Simulation summary

## cubic manganese indium chromium sulfide (MnInCr4S8) in F-43m, (111) surface plane, top layer half a plane of Cr, then In
DFT (r2SCAN) results
work function φ: 4.7 eV

## rhombohedral titanium molybdenum carbide (TiMoC2) in R-3m, (10-11) surface plane, top layer half a plane of C, then Ti
DFT (r2SCAN) results
work function φ: 4.2 eV

## cubic Ta3SiN4 in Pm-3m, (211) surface plane, top layer half a plane of Ta2N2, then TaSiN2
DFT (r2SCAN) results
work function φ: 4.0 eV

## 1T-TiTe2 in P-3m1, (0001) surface, ending in Te over Ti
r2SCAN+rVV10 results
work function φ: 5.0 eV
expt.: TiTe2 (1T-CdI2 type, P-3m1): work function = 5.5 eV ((001) face, very-low-energy electron diffraction)

## tetragonal tungsten manganese boride (W2MnB2) in P4/mbm, (100) surface plane, top layer half a plane of Mn, then B
DFT (r2SCAN) results
work function φ: 4.3 eV

## tetragonal titanium rhodium antimonide (Ti5RhSb2) in I4/mcm, (101) surface plane, top layer Ti, then Sb
DFT (r2SCAN) results
work function φ: 3.9 eV

## pyrite-type GeN2, (110) surface plane, top layer N, then Ge2N2
DFT (r2SCAN) results
work function φ: 5.1 eV

## BaAg2Ge2 in I4/mmm, (001) surface, ending in half a plane of Ba over Ge
DFT (r2SCAN) results
work function φ: 2.3 eV

## cubic ordered Ge0.125Si0.875 in P-43m, (111) surface plane, top layer GeSi3, then 4 Si
DFT (r2SCAN) results
work function φ: 4.6 eV

## Ta6Fe7 in R-3m, (10-11) surface, ending in Ta over 2 Fe
DFT (r2SCAN) results
work function φ: 4.1 eV

## monoclinic intermetallic YMg11Pd in C2/m, (021) surface plane, top layer half a plane of Mg, then YMg4
DFT (r2SCAN) results
work function φ: 3.7 eV

## trigonal calcium copper fluoride (CaCu2F9) in P321, (01-11) surface plane, top layer F, then 3 F
DFT (r2SCAN) results
remark: The work function lies outside the usual range, so it may be wrong; The electron affinity lies outside the usual range, so it may be wrong
work function φ: 9.3 eV

## hexagonal intermetallic BaLaPd4Sn2 in P-6m2, (10-10) surface plane, top layer 2 Sn, then LaPd2
DFT (r2SCAN) results
work function φ: 4.5 eV

## C15 ZrCo2 in Fd-3m, (111) surface, ending in Zr over Co
DFT (r2SCAN) results
work function φ: 3.9 eV

## Pd8Al21 in I41/a, (110) surface, ending in Al (out of 3 Al) over Al, PdAl and 3 Al
DFT (r2SCAN) results
work function φ: 4.4 eV

## hexagonal intermetallic BaPt5 in P6/mmm, (10-11) surface plane, top layer half a plane of Pt, then Pt and Pt
DFT (r2SCAN) results
work function φ: 4.8 eV

## cubic double perovskite NaBa2OsO6, (100) surface plane, top layer half a plane of Ba, then O
DFT (r2SCAN) results
work function φ: 2.5 eV

## tetragonal intermetallic Y5PdAl4 in P4/mmm, (001) surface plane, top layer Y, then Pd
DFT (r2SCAN) results
work function φ: 3.3 eV

## Ru4Al13 in C2/m, (40-1) surface, ending in 4 Al (out of Ru2Al9) over 2 Al, Ru2Al5 (out of Ru2Al9) and Al
DFT (r2SCAN) results
work function φ: 4.1 eV

## rhombohedral scandium hafnium nitride (ScHfN2) in R-3m, (10-14) surface plane, top layer ScHfN2, then ScHfN2
DFT (r2SCAN) results
work function φ: 1.9 eV

## tetragonal manganese silicide (MnSi2) in P4/mmm, (100) surface plane, top layer Mn, then 2 Si
DFT (r2SCAN) results
work function φ: 3.9 eV

## CuAl in C2/m, (001) surface, ending in Al over Cu
DFT (r2SCAN) results
work function φ: 4.4 eV

## α-CaGe2, (10-10) surface plane, top layer half a plane of Ge, then CaGe
DFT (r2SCAN) results
work function φ: 3.8 eV

## orthorhombic intermetallic CaZn2In in Pmma, (100) surface plane, top layer half a plane of Zn, then CaZnIn
DFT (r2SCAN) results
work function φ: 3.8 eV

## cubic barium calcium ruthenium oxide (Ba2CaRuO6) in Fm-3m, (111) surface plane, top layer Ca, then Ba
DFT (r2SCAN) results
work function φ: 1.3 eV

## hexagonal intermetallic NbMn2 in P6_3/mmc, (10-11) surface plane, top layer Nb, then NbMn
DFT (r2SCAN) results
work function φ: 4.1 eV

## rhombohedral intermetallic FeGa in R-3m, (10-11) surface plane, top layer Fe2Ga, then 2 Fe
DFT (r2SCAN) results
work function φ: 4.4 eV

## orthorhombic intermetallic Sm3Tl5 in Cmcm, (001) surface plane, top layer Tl, then 2 Sm
DFT (r2SCAN) results
work function φ: 3.6 eV

## L10 MnPt, (100) surface plane, top layer half a plane of Mn, then Pt
DFT (r2SCAN) results
work function φ: 4.2 eV

## tetragonal copper magnesium zinc oxide (CuMg6ZnO8) in P4/mmm, (101) surface plane, top layer half a plane of Mg2O2, then MgZnO2
DFT (r2SCAN) results
work function φ: 4.1 eV

## YbIr2 in Fd-3m, (311) surface, ending in Ir over Yb
DFT (r2SCAN) results
work function φ: 4.1 eV

## rhombohedral ordered Hf0.5Zr0.5N in R-3m, (10-11) surface plane, top layer half a plane of Hf, then N
DFT (r2SCAN) results
work function φ: 3.6 eV